Fe2Al3Ga (space group #227) was studied in PBEsol+DMFT, where its calculated band gap equals 0.00 eV. Within rMS-RPBEl, MoReS4 (space group P-6m2) (remark: doubtful: it includes the strain energy of another functional's geometry) is found to have an energy of formation of -0.39 eV/atom. Within MACE-MPA-0 (machine-learned potential), HfFeRhIn (space group F-43m) (on the lattice of HfFeRhAl) is found to have a shear modulus (Hill average) of 104.0 GPa, a Young's modulus (Hill average) of 278.9 GPa, an elastic constant C11 of 381.1 GPa, an elastic constant C12 of 245.9 GPa, an elastic constant C44 of 138.9 GPa and a Poisson's ratio (Hill average) of 0.340. LaY2B6 (space group #166) (+2% biaxial strain in the (0001) plane) was studied in mBEEF, where its density of states within about 0.2 eV of the Fermi level equals 0.420 states/eV per atom and its mean in-plane stress, positive in tension equals 4.050 GPa. Within PBEsol+DMFT, MnFe5Al6 (space group #123) (+2.25% shear strain between [110] and [001]) is found to have a calculated band gap of 0.00 eV. Within PET-OMat-S (machine-learned potential), MnFe4Al3 (space group P4/mmm) (+2% uniaxial strain along [001]) is found to have an energy relative to the unstrained cell of 1.980 meV/atom and a uniaxial stress, positive in tension of 2.706 GPa. Measurements on MgGeP2 (sphalerite, F-43m) at ambient pressure find a band gap of 2.0 eV. Within OFR2, chalcopyrite magnesium germanium phosphide (at 3 GPa) is found to have a calculated smallest direct gap of 1.396 eV. TaW4Cr4 (space group #139) (at 3 GPa) was studied in DFT-HSE06, where its density of states within about 0.2 eV of the Fermi level equals 0.377 states/eV per atom. Within rVV10, C16H22O8 (space group #2) (at 1 GPa) (remark: doubtful: the cell isn't fully relaxed) is found to have a hole mass (harmonic mean over directions) of 2.347 m_e. AgNi2AlTe4 (space group I-42m) was studied in r²SCAN+rVV10, where its density of states within about 0.2 eV of the Fermi level equals 0.650 states/eV per atom. TaMoSi2C4 (space group #156) (P3m1 order with 30% unlike pairs) was studied in DFT-PBEsol, where its volume equals 11.8 Å³/atom. Within CHGNet 0.3.0 (machine-learned potential), ZnGaAlS4 (space group #82) (at 2 GPa) is found to have a volume of 20.7 Å³/atom. A15 V3Pt (+2% biaxial strain in the (001) plane, other dimensions held) was studied in DFT-r2SCAN, where its density of states within about 0.2 eV of the Fermi level equals 1.414 states/eV per atom, its energy relative to the unstrained cell equals 18.16 meV/atom and its mean in-plane stress, positive in tension equals 10.32 GPa. Within PBEsol+D3(BJ), P (space group Pa-3) (at 4.5 GPa) (remark: doubtful) is found to have a density of states within about 0.4 eV of the Fermi level of 0.330 states/eV per atom. Within DFT-HSE06, GdSc2ZnN (space group #123) (at 5 GPa) is found to have a net moment of 1.47 μB/atom. Within DFT-HSE06, Lu2IrCrO8 (space group #65) is found to have a largest spin moment on one atom of 1.321 μB. PuSi3 (space group P4/mmm) was studied in SevenNet-0 (machine-learned potential), where its shear modulus (Hill average) equals 33.77 GPa, its Young's modulus (Hill average) equals 95.41 GPa, its highest zone-centre vibration of the computed cell equals 292.9 cm⁻¹, its Poisson's ratio (Hill average) equals 0.413, its longitudinal speed of sound in a polycrystal equals 5.171 km/s and its transverse speed of sound in a polycrystal equals 1.994 km/s. VMoS2Se2 (space group #160) (-0.8% biaxial strain in the (0001) plane) was studied in rev-vdW-DF2, where its net moment equals 0.13 μB/atom. Sc4Ni6SiGe (space group #164) (+1.6% uniaxial strain along [11-20]) was studied in mBEEF, where its density of states within about 0.4 eV of the Fermi level equals 0.560 states/eV per atom. GaAlPAs (space group #25) (-3% biaxial strain in the (001) plane) was studied in GW (G0W0@r²SCAN), where its calculated band gap equals 1.67 eV. Cs2InF5 (space group P4/mmm) was studied in DFT-PBEsol, where its lowest optical phonon at the zone centre (negative if imaginary) equals 36.95 cm⁻¹. Rh2I5Br (space group #8) was studied in r²SCAN+rVV10 (remark: doubtful), where its hole mass (harmonic mean over directions) equals 1.563 m_e. Within PBEsol+DMFT, BaFeSO6 (space group #149) is found to have a calculated band gap of 0.47 eV. Zn3PbTe4 (space group #215) was studied in DFT-r2SCAN, where its volume equals 33.0 Å³/atom. Within r²SCAN+rVV10, AgCrP2S6 (space group P2/c) (-1.2% uniaxial strain along [001]) (remark: not the ground state) is found to have a mean electron mass of 1.48 m_e. HfCr4Al3 (space group #123) was studied in rVV10, where its lowest optical phonon at the zone centre (negative if imaginary) equals 96.92 cm⁻¹. Mg4Zr4NiPd7 (space group #8) was studied in DFT-r2SCAN, where its density equals 7.474 g/cm³, its mean distance to the nearest neighbour equals 2.672 Å, its lattice constant a equals 18.58 Å, its lattice constant b equals 4.373 Å, its lattice constant c equals 7.573 Å and its β of the conventional cell equals 113.9 °. Ta2Cr (space group #139) was studied in HSEsol+SOC, where its volume equals 15.5 Å³/atom. Within DFT-PBEsol, Pt2PdMn3 (space group #156) (remark: not the ground state) is found to have an energy of formation of 0.06 eV/atom. As measured, unstrained Ti3Se4 (C2/m) has a band gap of 0 eV (metallic, no gap). Ti3Se4 (space group #12) (+1.5% uniaxial strain along [001]) was studied in DFT-HSE06, where its calculated band gap equals 0.00 eV. Within MEAM (force field), Co5Al6 (space group #71) is found to have a shear modulus (Hill average) of 97.63 GPa, a Young's modulus (Hill average) of 238.8 GPa, a Poisson's ratio (Hill average) of 0.223, a longitudinal speed of sound in a polycrystal of 7.051 km/s, a transverse speed of sound in a polycrystal of 4.211 km/s and an elastic Debye temperature of 597.6 K. Within OFR2, chalcopyrite silver indium selenide (space group #122) (+0.5% biaxial strain in the (110) plane) is found to have an energy relative to the unstrained cell of 0.221 meV/atom and a mean in-plane stress, positive in tension of 0.356 GPa.